Computed values

When Cd4HgTe5 (alloy, F-43m) at ambient pressure is measured, the band gap is 1.05 eV (300 K, optical transmission). According to PBEsol, Cd4HgTe5 (R3m) (at 8 GPa) has a calculated smallest direct gap of 0.554 eV.
At the HSE06 level, Na2Hf2O5 (C2/m) (-0.75% uniaxial strain along [100]) shows a calculated smallest direct gap of 5.029 eV.
At the r²SCANh level, NaLiCdO2 (P3m1, no. 156) (+3% (11-20) biaxial strain) shows a calculated smallest direct gap of 2.085 eV.
At the M06-SX level, ScGaAlN3 (P3m1, no. 156) (under uniaxial strain of +1% in the [1-100] direction, other dimensions fixed) shows a calculated smallest direct gap of 3.607 eV.
At the HSE06 level, Ag2GaAlSe4 (I-42m) shows a calculated smallest direct gap of 1.314 eV.
At the r²SCAN+rVV10 level, Cs2ThBr5I (I4mm, no. 107) shows a calculated smallest direct gap of 4.115 eV.
At the BLYP level, BaYF5 (P4/mmm, no. 123) ((001)-plane biaxial strain: -2.25%, cell clamped out of plane) shows a calculated smallest direct gap of 6.567 eV.
According to r²SCAN0, MgZn2S3 (I-4m2, no. 119) ([001]–[110] shear strain: +0.75%) has a calculated smallest direct gap of 4.641 eV.